DFT results

Task: estimate the r²SCAN+rVV10 result for lead chloride iodide (#189).
Answer: mean atomic volume 29.6 Å³ per atom

Q: What does r²SCAN+rVV10 give for CuBrCl5 (#2) (remark: the magnetic order is undecided)?
A: The net spin moment is 0.14 μ_B/atom.

Q: What does r²SCAN give for La2Pb2O7 (#74)?
A: The mean atomic volume is 15.2 Å³ per atom.

Q: What does r²SCAN give for MnFeCoB (F-43m)?
A: The K0 is 241 GPa.

Task: estimate the HSE result for arsenopyrite-type RuSbTe.
Answer: calculated bandgap energy 1.07 eV
As measured, it has a band gap of 0.5 eV.

Task: estimate the GGA-PBE result for Co4Fe3Nb (#229).
Answer: mean atomic volume 12.2 Å³ per atom

Q: What does r²SCAN+rVV10 give for technetium tetrachloride (#61)?
A: The mean atomic volume is 24.3 Å³ per atom.
As measured, it has a volume of 24.69 Å³/atom (diffraction).

Task: estimate the r²SCAN result for Cd3YCsS5 (#160).
Answer: mean atomic volume 26.9 Å³ per atom

Task: estimate the r²SCAN result for WMoC (Pna21).
Answer: net spin moment 0.00 μ_B/atom

Task: estimate the DD-r²SCANH result for NaB2CO5 (#1).
Answer: offset of the lowest direct gap above the band gap computed with DD-r²SCANH 0.08 eV

Task: estimate the GGA-PBE result for Cr2CsNS2 (#25).
Answer: mean atomic volume 19.2 Å³ per atom

Task: estimate the r²SCAN result for BeFe3Zr2 (#194).
Answer: highest magnetic moment on any atom 2.32 μB, net magnetization 0.00 T, absolute spin polarisation at the Fermi level 0.0 % and min(E_non-FM) − EFM -76 meV per magnetic atom

Task: estimate the HSE result for Al2Be2O5 (#12).
Answer: calculated bandgap energy 7.99 eV

Task: estimate the r²SCAN+rVV10 result for BaCsBr3 (#63).
Answer: ρ_calc 4.06 g cm⁻³ and crystal binding energy relative to isolated atoms 3.79 eV per atom
When BaCsBr3 (phase not stated) is measured, the density is 3.8 g/cm³ (single crystal, Eu-doped).

Q: What does r²SCAN give for ReMgPb2O6 (#225)?
A: The ρ_calc is 9.54 g cm⁻³, the E_compound − E_competing phases is 18 meV/atom, the crystal binding energy relative to isolated atoms is 5.00 eV per atom and the Fermi-level density of states is 0.32 per eV per atom.

Task: estimate the r²SCAN, harmonic result for InTlF4 (#63).
Answer: frequency of the lowest-lying optic mode at the Brillouin-zone centre (r²SCAN, imaginary taken as negative) 24 cm^-1, highest optical phonon frequency at the Gamma point calculated with r2SCAN without LO/TO splitting 549 cm^-1, lowest cell-doubling phonon frequency (r2SCAN, negative if imaginary) 22 cm^-1, phonon ω_min (r2SCAN, negative if imaginary, else 0) 0 cm^-1, max. phonon freq. (r2SCAN) 577 cm^-1 and mean vibrational frequency from the r²SCAN functional 204 cm^-1

Task: estimate the HSE result for BeCu2O3 (#119).
Answer: highest magnetic moment on any atom 0.70 μB, net magnetization 0.00 T and min(E_non-FM) − EFM -10 meV per magnetic atom

Task: estimate the HSE result for BaCO2F2 (C2/m).
Answer: calculated bandgap energy 7.24 eV

Task: estimate the r²SCANh result for TiBO3 (C2/c).
Answer: net spin moment 0.20 μ_B/atom

Q: What does HSE give for TiCa2F6 (#164)?
A: The calculated bandgap energy is 3.18 eV.

Task: estimate the GGA-PBE result for ZnNi2ZrSb2 (#122).
Answer: net spin moment 0.00 μ_B/atom

Q: What does r²SCAN+U give for CoK2I3Br (#4) (remark: the magnetic order is undecided)?
A: The net spin moment is 0.43 μ_B/atom.

Task: estimate the r²SCAN+U+rVV10 result for Cs3Mo2Cl9 (R3m).
Answer: net spin moment 0.00 μ_B/atom

Task: estimate the r²SCAN result for PdTl2Pb2 (P4/mnc).
Answer: net spin moment 0.00 μ_B/atom